Computed values

Q: What does PBEsol give for Ca<sub>3</sub>InO (space group Pm-3m, #221)?
A: The volume is 22.5 Å³ per atom.

Q: What does r²SCAN+rVV10 give for MgAu2Al (space group Fm-3m)?
A: The volume is 16.5 Å³ per atom.

Task: estimate the MS0 result for SrMn<sub>2</sub>P<sub>2</sub> (space group P-3m1, #164) (remark: doubtful).
Answer: volume 19.2 Å³ per atom

Q: What does r²SCAN give for AlN (space group P42/mnm) (-1% biaxial strain in the (110) plane)?
A: The volume is 10.7 Å³ per atom.
Measurements on unstrained AlN (P63mc) find a volume of 10.43 Å³/atom (diffraction).

Q: What does LDA give for BiO<sub>2</sub> (space group C2/c, #15) (+3% uniaxial strain along [001])?
A: The volume is 14.1 Å³ per atom.
In the lab, unstrained BiO2 (C2/c) shows a volume of 13.98 Å³/atom (diffraction).

Task: estimate the MACE-MPA-0 (machine-learned potential) result for Pb<sub>2</sub>HgZnS<sub>4</sub> (space group P3m1, #156).
Answer: volume 28.9 Å³ per atom

Q: What does PET-OMat-S (machine-learned potential) give for InAlO<sub>3</sub> (space group R3m, #160)?
A: The volume is 11.2 Å³ per atom.

Task: estimate the PET-OMAD-S (machine-learned potential) result for GeSiO4 (space group C2221).
Answer: volume 14.6 Å³ per atom

Q: What does PBEsol give for Zn<sub>2</sub>CdS<sub>2</sub>Se (space group P3m1, #156)?
A: The volume is 17.9 Å³ per atom.

Q: What does r²SCAN give for Ag2CaSiTe4 (space group I-42m)?
A: The volume is 33.1 Å³ per atom.

Task: estimate the PET-OMat-S (machine-learned potential) result for Pb<sub>4</sub>CdS<sub>3</sub>Se<sub>2</sub> (space group I4mm, #107).
Answer: volume 27.1 Å³ per atom

Task: estimate the PBEsol result for LaZnPO (space group R-3m) (-4.5% uniaxial strain along [11-20]).
Answer: volume 17.6 Å³ per atom

Q: What does MACE-MPA-0 (machine-learned potential) give for Ti<sub>2</sub>TaB<sub>6</sub> (space group P6/mmm, #191)?
A: The volume is 8.8 Å³ per atom.

Task: estimate the PBEsol result for Sr<sub>3</sub>CaBi<sub>6</sub> (space group C2, #5).
Answer: volume 33.6 Å³ per atom

Q: What does SevenNet-0 (machine-learned potential) give for CuHg<sub>2</sub>GaSe<sub>4</sub> (space group I-4, #82)?
A: The volume is 26.4 Å³ per atom.

Task: estimate the MS2 result for Ti<sub>2</sub>MoCu<sub>6</sub> (space group P6/mmm, #191).
Answer: volume 12.8 Å³ per atom

Q: What does MACE-MPA-0 (machine-learned potential) give for ZrTaV<sub>2</sub>Ge<sub>2</sub> (space group P4mm, #99)?
A: The volume is 16.1 Å³ per atom.

Task: estimate the PBEsol result for MnCo<sub>4</sub>Ga<sub>3</sub> (space group R-3m, #166).
Answer: volume 11.4 Å³ per atom

Q: What does PET-OMat-S (machine-learned potential) give for CaSc3N (space group Pm-3m)?
A: The volume is 20.6 Å³ per atom.

Q: What does HSE06 give for CrMo<sub>2</sub>Ir<sub>6</sub>Zn<sub>3</sub> (space group Cmmm, #65)?
A: The volume is 13.9 Å³ per atom.

Task: estimate the PET-OMat-S (machine-learned potential) result for CaPdZn (space group Imma, #74).
Answer: volume 19.5 Å³ per atom

Task: estimate the HSE06 result for Sr<sub>3</sub>Al<sub>2</sub>As<sub>3</sub>P (space group C2, #5) (+1.2% uniaxial strain along [100]).
Answer: volume 26.6 Å³ per atom

Q: What does HSE06 give for La<sub>2</sub>PdCuGe<sub>2</sub> (space group P-6m2, #187) (+2.4% uniaxial strain along [1-100])?
A: The volume is 22.9 Å³ per atom.

Task: estimate the LDA result for Ni<sub>2</sub>C (space group I4/mcm, #140) (at 8 GPa).
Answer: volume 8.0 Å³ per atom